Q: What does r2SCAN give for TiNb2MoN4 (space group #187)?
A: The largest atomic magnetic moment is 0.29 μ_B, the μ_0M is 0.08 T, the spin polarization ratio at the Fermi energy (absolute value) is 38 % and the ferromagnetic stabilization energy relative to the lowest competing magnetic order is 0.0 meV per magnetic atom.

Q: What does r2SCAN give for magnesium difluoride (MgF2) (space group #87)?
A: The static relative permittivity is 3.8.
Experimentally, MgF2 (P42/mnm) has a static permittivity of 5 (bulk value).

Q: What does a learned potential, Reuss's bound at 300 K, on a structure that the potential relaxed and DFT didn't give for holmium digallide (HoGa2) (space group #74)?
A: The bulk modulus in the Reuss approximation at 300 K computed with a machine-learned force field is 77.8 GPa.

Q: What does r²SCAN+rVV10 give for Hf3Hg2B4 (space group #164)?
A: The magnetic moment is 0.00 μ_B/atom.

Q: What does HSE06 give for silver indium disulfide (AgInS2) (space group #166)?
A: The mean atomic volume is 20.1 Å³ per atom.
In the lab, it shows a volume of 19.76 Å³/atom (diffraction).

Task: estimate the r²SCAN, static, by perturbation theory result for defect chalcopyrite CdAl2Te4.
Answer: static Kurtz–Perry effective NLO coefficient d_KP 35.73 pm/V and maximum static SHG coefficient for parallel polarizations 48.82 pm/V

Task: estimate the r²SCAN, of the electrons alone, at long wavelengths result for potassium hexabromopalladate (K2PdBr6) (space group #87).
Answer: birefringence magnitude 0.192 and optical refractive index 2.345

Q: What does r²SCAN with independent particles and G0W0's gap give for Hg3SnF6 (space group #14) (gap: G0W0, wavelength: 589, thickness: 500)?
A: The spread in the absorption edge across light polarizations is 0.05 eV, the linear absorption coefficient at a wavelength of 589 nm is 0.00 per μm, the independent-particle electronic dielectric constant is 3.30 and the reciprocal dispersive power is 18.0.